r2SCAN meta-GGA predicts that B2 lithium auride ((111) biaxial strain, ε = +2%) (remark: doubtful) has a unit cell dimension a of 3.110 Å, a mean NN distance of 2.640 Å, a minimum distance from Li to its nearest neighbors of 2.640 Å and a maximum distance from Li to its first-shell neighbors of 2.711 Å.
DFT (PBE) gives Mo3Ni2P [Fd-3m] a unit cell dimension a of 10.78 Å.
DFT (PBEsol) predicts that Na2TaNbO6 [P4/mmm] has a unit cell dimension a of 3.946 Å, a unit cell dimension c of 7.892 Å, a crystal density of 5.620 g/cm³, a mean NN distance of 2.132 Å, a minimum distance from Nb to its nearest neighbors of 1.969 Å and a maximum distance from Nb to its first-shell neighbors of 1.973 Å.
rev-vdW-DF2 gives AsBaClMn [#8] ((001) biaxial strain, ε = +1.2%) a unit cell dimension a of 7.540 Å, a unit-cell edge length b of 4.451 Å, a unit cell dimension c of 6.978 Å, a crystal density of 4.292 g/cm³, a mean NN distance of 2.661 Å and a minimum distance from As to its nearest neighbors of 2.578 Å.
r2SCAN meta-GGA gives ordered Hf0.25Zr0.75Se2 [#215] a unit cell dimension a of 6.595 Å, a crystal density of 6.275 g/cm³ and a mean NN distance of 2.668 Å.
PBE+D3(BJ) gives HfPtSe4 (hafnium platinum selenide) [#164] a unit cell dimension a of 3.719 Å, a unit cell dimension c of 11.22 Å, a crystal density of 8.519 g/cm³ and a mean NN distance of 2.591 Å.
DFT (PBEsol) gives ordered Mg0.4Zn0.6O [#44] a unit cell dimension a of 3.232 Å, a unit-cell edge length b of 16.08 Å, a unit cell dimension c of 4.558 Å, a crystal density of 4.552 g/cm³, a mean NN distance of 1.969 Å and a minimum distance from Zn to its nearest neighbors of 1.967 Å.
DFT (PBE) predicts that AsBrInTl [#69] ((001) biaxial strain, ε = +3%) has a unit cell dimension a of 7.471 Å, a unit-cell edge length b of 11.56 Å, a unit cell dimension c of 11.99 Å, a crystal density of 6.076 g/cm³, a mean NN distance of 2.943 Å and a minimum distance from In to its nearest neighbors of 2.678 Å.
r2SCAN meta-GGA predicts that o-zirconium ruthenium phosphide (-1% [001] uniaxial strain) has a unit cell dimension a of 6.465 Å, a unit-cell edge length b of 3.895 Å, a unit cell dimension c of 7.243 Å, a crystal density of 8.131 g/cm³, a mean NN distance of 2.512 Å and a minimum distance from P to its nearest neighbors of 2.396 Å. Experimentally, ZrRuP (Pnma) has a = 6.401, b = 3.868, c = 7.32 Å (on the paper's own axes).
PBE+U gives Ba3CaV4O12 [Pmmm] a unit cell dimension a of 3.907 Å, a unit-cell edge length b of 5.645 Å and a unit cell dimension c of 11.23 Å.
DFT (PBE) predicts that CuCo2AlO4 (copper cobalt aluminum oxide) [#12] ((001) biaxial strain, ε = +1%) has a unit cell dimension a of 11.72 Å, a unit-cell edge length b of 2.909 Å, a unit cell dimension c of 4.932 Å, a crystal density of 5.443 g/cm³, a mean NN distance of 1.903 Å and a minimum distance from Al to its nearest neighbors of 1.885 Å.
DFT (PBEsol) gives TiSiC2 [R3m] (-1.5% biaxial strain in the (0001) plane) a unit cell dimension a of 3.122 Å, a unit cell dimension c of 16.12 Å, a crystal density of 3.660 g/cm³, a mean NN distance of 1.917 Å, a minimum distance from Si to its nearest neighbors of 1.895 Å and a maximum distance from Si to its first-shell neighbors of 1.900 Å.
DFT (PBE) predicts that BNi6Si2 [#189] ((0001) biaxial strain, ε = +0.5%) has a unit cell dimension a of 6.165 Å, a unit cell dimension c of 2.831 Å, a crystal density of 7.468 g/cm³, a mean NN distance of 2.238 Å, a minimum distance from Ni to its nearest neighbors of 2.069 Å and a maximum distance from Ni to its first-shell neighbors of 2.831 Å. Experimentally, unstrained BNi6Si2 (Fe2P type, P-62m) has a = 6.105, c = 2.895 Å.
r²SCAN+D3(BJ) gives ordered WS0.75Se1.25 [#156] ((0001) biaxial strain, ε = -1%) a unit cell dimension a of 3.215 Å, a unit cell dimension c of 25.76 Å, a crystal density of 8.830 g/cm³, a mean NN distance of 2.473 Å, a minimum distance from S to its nearest neighbors of 2.408 Å and a maximum distance from S to its first-shell neighbors of 2.416 Å.
PBE+D3(BJ) predicts that NbS2TaTe2 [#187] ((0001) biaxial strain, ε = +3%) has a unit cell dimension a of 3.549 Å, a unit cell dimension c of 12.06 Å, a crystal density of 7.491 g/cm³, a mean NN distance of 2.650 Å, a minimum distance from Te to its nearest neighbors of 2.779 Å and a maximum distance from Te to its first-shell neighbors of 2.779 Å.
DFT (PBEsol) gives BaCa2F6 (barium calcium fluoride) [#164] a unit cell dimension a of 4.042 Å, a unit cell dimension c of 19.61 Å, a crystal density of 3.967 g/cm³ and a mean NN distance of 2.369 Å.
rVV10 predicts that Cd3Sn2MgO6 (cadmium tin magnesium oxide) [#99] (1.5 GPa) has a unit cell dimension a of 4.110 Å, a unit cell dimension c of 11.37 Å, a crystal density of 6.009 g/cm³, a mean NN distance of 2.214 Å, a minimum distance from Cd to its nearest neighbors of 2.196 Å and a maximum distance from Cd to its first-shell neighbors of 2.251 Å.
DFT (PBEsol) predicts that IrCo7 [P-6m2] (+3% biaxial strain in the (0001) plane) has a unit cell dimension a of 2.606 Å, a unit cell dimension c of 15.69 Å, a crystal density of 10.89 g/cm³, a mean NN distance of 2.449 Å, a minimum distance from Ir to its nearest neighbors of 2.584 Å and a perpendicular strain ε_⊥ along the (0001) normal of -1.812 %.
DFT (PBEsol) gives Cd4MgSe3Te2 [#160] a unit cell dimension a of 4.408 Å, a unit cell dimension c of 53.91 Å, a crystal density of 5.305 g/cm³ and a mean NN distance of 2.666 Å.
DFT (PBEsol) predicts that Rh2O3 [R-3c] has a unit cell dimension a of 5.139 Å, a unit cell dimension c of 13.90 Å, a crystal density of 7.956 g/cm³, a mean NN distance of 2.032 Å, a minimum distance from O to its nearest neighbors of 2.032 Å and a maximum distance from O to its first-shell neighbors of 2.071 Å. Experiment gives it a = 5.11, c = 13.83 Å (D5_1 type (corundum)) and a density of 8.2 g/cm³ (hexagonal, 298 K).
DFT (PBEsol) predicts that Sc6GaC2Bi [P4/mmm] (+1% uniaxial strain along [001]) has a unit cell dimension a of 4.469 Å, a unit cell dimension c of 9.016 Å, a crystal density of 5.280 g/cm³, a mean NN distance of 2.419 Å, a minimum distance from Sc to its nearest neighbors of 2.237 Å and a maximum distance from Sc to its first-shell neighbors of 2.258 Å.
DFT-LDA gives ordered Mg0.5Zn0.5F2 [#65] ((001) biaxial strain, ε = -0.75%) a unit cell dimension a of 6.433 Å, a unit-cell edge length b of 6.464 Å, a unit cell dimension c of 3.074 Å, a crystal density of 4.305 g/cm³, a mean NN distance of 1.956 Å and a minimum distance from Mg to its nearest neighbors of 1.937 Å.
DFT (PBE) gives GaAl2Sb3 [P3m1] a unit cell dimension a of 4.395 Å, a unit cell dimension c of 10.76 Å, a crystal density of 4.508 g/cm³ and a mean NN distance of 2.690 Å.
DFT-LDA predicts that TaWCrC (tantalum tungsten chromium carbide) [#164] (ordered P-3m1 structure with 0% unlike-atom pairs) has a unit cell dimension a of 2.975 Å, a unit cell dimension c of 13.12 Å, a crystal density of 14.17 g/cm³ and a mean NN distance of 2.252 Å.